First-principles data

compound, space group, case, functional, remark, result, experiment
Zr₂Si₂TeSe, P4mm, biaxially strained by -2% in the (110) plane, r²SCAN, -, a 3.606 angstrom; c-axis length 9.322 angstrom; density 6.101 g/cc; average nearest-neighbor distance 2.690 angstrom; shortest Zr–X distance (X in the first shell) 2.720 angstrom; longest Zr–X distance (X = first-shell neighbor) 2.938 angstrom, -
KNa₂BN₂, I4/mmm, -, GGA-PBEsol, -, mean atomic volume 15.1 Å³/atom, -
NiZrO₃, R3̄, biaxially strained by +1.5% in the (101̄0) plane, MACE-MPA-0 (machine-learned potential), -, lowest optical-branch frequency at the BZ center (negative for an imaginary mode) 145.6 cm⁻¹, -
In₃AlN₄, P4̄3m, -, PET-OMat-S+D3(BJ) (machine-learned potential), -, "κl,avg (300 K) 72.63 W m⁻¹ K⁻¹; average lattice thermal conductivity of the isotopically pure crystal at room temperature 73.64 W m⁻¹ K⁻¹", -
YTaN₂, P6₃/mmc, -, r2SCAN+SOC, -, mean atomic volume 12.0 Å³/atom, -
Ag2ZnGeTe4, I-42m, -, HSE, doubtful, calculated bandgap energy 0.37 eV, -
SrIrGe₂, R3̄m, fixed SrNiGe₂ cell, GGA-PBEsol, -, electronic density of states near the Fermi level (within about 0.2 eV) 0.457 states/eV per atom; average Fermi velocity 4.917 10⁵ m/s; direction-averaged Drude plasma frequency 4.268 eV; intraband plasma energy for polarisation parallel to the basal plane 5.047 eV; intraband plasma frequency ωp (E ∥ c) 1.922 eV; direction-averaged resistivity scaling figure of merit (ρ0λ) 16.13 10⁻¹⁶ Ω m², -
In₃GaP₄, P4̄m2, -, evGW@r2SCAN, -, calculated bandgap energy 1.69 eV, "In0.75Ga0.25P (P63mc): band gap 1.6 eV (nanostructure, 10 K, photoluminescence assigned to band-to-band emission)"
CaAu₂AgZn₂, P3̄m1, -, HSE, -, mean atomic volume 19.6 Å³/atom, -
titanium orthosilicate, P6₃mc, -, DD-RSH-CAM, -, calculated Eg (direct) 8.985 eV, -
YSc₂Rh₃Ni₃In₃, Imm2, -, SevenNet-l3i5 (machine-learned potential), -, Debye temperature ΘD from the average sound velocity 258.5 K, -
Y₆In₂GaP₃, C2/m, "+1% equibiaxial strain in (010), other strain components zero", r²SCAN, -, electronic density of states near the Fermi level (within about 0.4 eV) 0.443 states/eV per atom; strain-induced change in total energy 2.408 meV atom⁻¹; average of the two in-plane principal stresses (tension taken as positive) 1.479 GPa, -
ScAlN₂, Pmmn, +1.5% uniaxial strain parallel to [100], r²SCAN, -, strain-induced change in total energy 3.169 meV atom⁻¹; uniaxial stress σ (positive in tension) 6.969 GPa, -
LiYSe₂, R3̄m, -, PET-OMAD-S (machine-learned potential), -, ΔHf -1.73 eV per atom, -
Cs₂PoBrCl₅, I4mm, -, r²SCAN, -, a 7.625 angstrom; c-axis length 10.69 angstrom; density 3.911 g/cc; average nearest-neighbor distance 2.893 angstrom; shortest Cl–X distance (X in the first shell) 2.613 angstrom; longest Cl–X distance (X = first-shell neighbor) 2.622 angstrom, -
Ta₂Nb₃Mn, R3̄m, -, GGA-PBEsol, -, lowest optical-branch frequency at the BZ center (negative for an imaginary mode) 99.40 cm⁻¹, -
SnSiO4, Cmmm, at 10 GPa, PET-OMat-S+D3(BJ) (machine-learned potential), -, "κl,avg (300 K) 35.94 W m⁻¹ K⁻¹; average lattice thermal conductivity of the isotopically pure crystal at room temperature 37.56 W m⁻¹ K⁻¹", -
Ti₂AgCu, P4mm, -, GGA-PBEsol, -, Debye temperature ΘD from the average sound velocity 390.5 K, -
ScY₂AlO₆, C2/m, -, GGA-PBEsol, -, K0 181 GPa, -
La₅YCl₆, Cm, -, rVV10, -, mean separation ⟨d⟩ between yttrium and its 3 closest neighbors 2.709 angstrom; mean separation ⟨d⟩ between lanthanum and its 3 closest neighbors 2.951 angstrom, -
Ba₄BiCl₅, Immm, -, DFT-LDA, -, directionally averaged hole effective mass (harmonic mean) 0.464 mₑ, -
Ti₃NbCN₃, P4/mmm, -, HSE, without LO-TO splitting, ω_max(Γ) 677 cm⁻¹, -
Pt3Se4Te2, P-3m1, -, rVV10, -, elastic stiffness c33 40.45 GPa; elastic stiffness c44 22.78 GPa; Voigt-Reuss-Hill Poisson ratio ν_VRH 0.278, -
aluminum antimonide, Pa3̄, -, DFT-LDA, doubtful: it includes the strain energy of another functional's geometry, ΔHf -0.07 eV per atom, "AlSb (F-43m): formation enthalpy -50.4 kJ/mol, or -0.2612 eV/atom (298 K, tabulated standard enthalpy)"